Within r2SCAN+rVV10, monoclinic HfGe2O6 (C2/c, monoclinic) is found to have a formation energy of -2.46 eV per atom.
Experimentally, BiCu3S3 (P212121) has a formation enthalpy of -209.9 kJ/mol, or -0.3108 eV/atom (298 K, EMF). orthorhombic BiCu3S3 (P212121, orthorhombic) was studied in r2SCAN+rVV10, where its formation energy equals -0.30 eV per atom.
Within r2SCAN, tetragonal CsAgSn3 (I4mm, tetragonal) is found to have a formation energy of -0.14 eV per atom.
Within r2SCAN+D4, monoclinic V2O2(OH)3 (Cm, monoclinic) is found to have a formation energy of -1.98 eV per atom.
Within r2SCAN+rVV10, orthorhombic ZnGaSnBi3 (Imm2, orthorhombic) is found to have a formation energy of 0.08 eV per atom.
Within r2SCAN, tetragonal LiGeBO4 (I-4, tetragonal) is found to have a formation energy of -2.26 eV per atom.
When IrAl (Pm-3m) is measured, the formation enthalpy is -185.5 kJ/mol (powder, direct synthesis calorimetry). B2 IrAl (Pm-3m, cubic) was studied in PBEsol, where its formation energy equals -0.93 eV per atom.
Sr4Zn3Ge (Pmm2) was studied in r2SCAN, where its formation energy equals -0.34 eV per atom.
Within r2SCAN, Nb25S48 (Cm) is found to have a formation energy of -1.24 eV per atom.
Within r2SCAN+rVV10, Bi2MgTe4 (R-3m) is found to have a formation energy of -0.47 eV per atom.
RbLaMnWO6 (P21) was studied in r2SCAN+U, where its formation energy equals -2.68 eV per atom.
monoclinic AgAlP2Se6 (C2, monoclinic) was studied in r2SCAN+rVV10, where its formation energy equals -0.38 eV per atom.